{"formula": "ScAlN2", "sg": "P4/mmm", "case": "at 6 GPa", "xc": "PBEsol", "remark": "without LO-TO splitting", "highest Γ-point phonon frequency [cm-1]": 655}
{"formula": "YPdGa6", "sg": "P4/mmm", "xc": "SevenNet-l3i5 (machine-learned potential)", "remark": "without LO-TO splitting", "highest Γ-point phonon frequency [cm-1]": 247}
{"formula": "Ag2TlPO4", "sg": "I-42m", "case": "on the lattice of Na2TlPO4", "xc": "r2SCAN", "remark": "without LO-TO splitting", "highest Γ-point phonon frequency [cm-1]": 982}
{"formula": "SnPbGe2", "sg": "Pmc21", "xc": "PET-OMat-S (machine-learned potential)", "remark": "without LO-TO splitting", "highest Γ-point phonon frequency [cm-1]": 205}
{"formula": "zinc cyanamide", "sg": "I-42d", "case": "at 2 GPa", "xc": "HSE06", "remark": "without LO-TO splitting", "highest Γ-point phonon frequency [cm-1]": 2150}
{"formula": "KNa2PO4", "sg": "I-42m", "xc": "PBEsol", "remark": "without LO-TO splitting", "highest Γ-point phonon frequency [cm-1]": 974}
{"formula": "Ag2ZnSiSSe3", "sg": "Cm", "case": "-2.4% biaxial strain in the (100) plane", "xc": "PBEsol", "remark": "without LO-TO splitting", "highest Γ-point phonon frequency [cm-1]": 474}
{"formula": "Ag2CuMg", "sg": "Pmm2", "xc": "PBEsol", "remark": "without LO-TO splitting", "highest Γ-point phonon frequency [cm-1]": 262}
{"formula": "MgCrO4", "sg": "P21/c", "xc": "HSE06", "remark": "without LO-TO splitting", "highest Γ-point phonon frequency [cm-1]": 1088}
{"formula": "chalcopyrite ZnGeSb2", "sg": "I-42d", "case": "+1.5% biaxial strain in the (001) plane", "xc": "PET-OMAD-S (machine-learned potential)", "remark": "without LO-TO splitting", "highest Γ-point phonon frequency [cm-1]": 218}
{"formula": "silver(III) oxide", "sg": "Fdd2", "case": "-1.5% uniaxial strain along [001]", "xc": "r2SCAN", "remark": "without LO-TO splitting", "highest Γ-point phonon frequency [cm-1]": 579}
{"formula": "ZrPt2SSe5", "sg": "P3m1", "case": "+0.75% uniaxial strain along [0001]", "xc": "rVV10", "remark": "without LO-TO splitting", "highest Γ-point phonon frequency [cm-1]": 292}
{"formula": "CoBiS", "sg": "Pmn21", "case": "+2.25% biaxial strain in the (010) plane, other dimensions held", "xc": "r2SCAN", "remark": "without LO-TO splitting", "highest Γ-point phonon frequency [cm-1]": 295}
{"formula": "γ-indium monoselenide", "case": "-3% uniaxial strain along [1-100], other dimensions held", "xc": "HSE06+D3", "remark": "without LO-TO splitting", "highest Γ-point phonon frequency [cm-1]": 236, "observed": "unstrained InSe (gamma (layered), R3m): highest zone-centre phonon 227 cm⁻¹ (Raman)"}
{"formula": "Ag4ZnCuAl2", "sg": "Cmmm", "xc": "HSE06", "remark": "without LO-TO splitting", "highest Γ-point phonon frequency [cm-1]": 238}
{"formula": "InGeSb", "sg": "P213", "xc": "HSE06", "remark": "without LO-TO splitting", "highest Γ-point phonon frequency [cm-1]": 185}
{"formula": "Al2Se5", "sg": "I4/m", "case": "-0.5% biaxial strain in the (001) plane", "xc": "PBEsol", "remark": "without LO-TO splitting", "highest Γ-point phonon frequency [cm-1]": 399}
{"formula": "Sn3Si4C3", "sg": "R3m", "xc": "r2SCAN", "remark": "doubtful: the k-mesh, or the interpolation on it, may be too coarse; without LO-TO splitting", "highest Γ-point phonon frequency [cm-1]": 814}
{"formula": "Au2MgSiO4", "sg": "C2/m", "xc": "r2SCAN", "remark": "without LO-TO splitting", "highest Γ-point phonon frequency [cm-1]": 741}
{"formula": "YTiNb2Ge2", "sg": "P4mm", "xc": "PBEsol", "remark": "without LO-TO splitting", "highest Γ-point phonon frequency [cm-1]": 282}
{"formula": "ordered MgS0.8Te0.2", "sg": "I-4m2", "case": "-1% biaxial strain in the (001) plane", "xc": "SG4", "remark": "without LO-TO splitting", "highest Γ-point phonon frequency [cm-1]": 387}
{"formula": "B1 indium phosphide", "case": "-1.5% uniaxial strain along [111]", "xc": "LDA", "remark": "without LO-TO splitting", "highest Γ-point phonon frequency [cm-1]": 182, "observed": "unstrained InP (zinc blende (B3), F-43m): highest zone-centre phonon 306.9 cm⁻¹ (confocal micro-Raman)"}
{"formula": "gamma-H4NBr", "sg": "P4/nmm", "case": "+0.75% uniaxial strain along [100]", "xc": "HSE06+D3", "remark": "without LO-TO splitting", "highest Γ-point phonon frequency [cm-1]": 3297, "observed": "unstrained H4NBr (phase II, disordered cubic (CsCl type), P-43m): highest zone-centre phonon 3135 cm⁻¹ (single crystal, 300 K, F2 N-H stretch (nu3), highest Raman-active fundamental, Raman scattering)"}
{"formula": "HgZn4SeTe4", "sg": "Cm", "case": "-0.75% biaxial strain in the (001) plane", "xc": "HSE06", "remark": "without LO-TO splitting", "highest Γ-point phonon frequency [cm-1]": 206}
{"formula": "InPd2Cu", "sg": "Fm-3m", "xc": "PBEsol", "remark": "without LO-TO splitting", "highest Γ-point phonon frequency [cm-1]": 192}
{"formula": "Sn2GeS3Se3", "sg": "P3m1", "xc": "r2SCAN+D3(BJ)", "remark": "without LO-TO splitting", "highest Γ-point phonon frequency [cm-1]": 344}
{"formula": "In3AlPAs3", "sg": "Cm", "xc": "r2SCAN", "remark": "without LO-TO splitting", "highest Γ-point phonon frequency [cm-1]": 385}
{"formula": "InAu2Sb", "sg": "R-3m", "xc": "PET-OMat-S (machine-learned potential)", "remark": "doubtful: it relaxed to a cell whose proportions differ from the given one's by over 8%; without LO-TO splitting", "highest Γ-point phonon frequency [cm-1]": 100}
{"formula": "Hf2W2N3", "sg": "Imm2", "xc": "MACE-MPA-0 (machine-learned potential)", "remark": "without LO-TO splitting", "highest Γ-point phonon frequency [cm-1]": 501}
{"formula": "LaRhSiN", "sg": "P4/nmm", "xc": "HSE06", "remark": "without LO-TO splitting", "highest Γ-point phonon frequency [cm-1]": 797}
{"formula": "Cd4SSe2Te", "sg": "P-4m2", "case": "at 2 GPa", "xc": "PBEsol", "remark": "without LO-TO splitting", "highest Γ-point phonon frequency [cm-1]": 269}
{"formula": "NiCuSb2", "sg": "P-3m1", "xc": "PET-OMAD-S (machine-learned potential)", "remark": "without LO-TO splitting", "highest Γ-point phonon frequency [cm-1]": 232}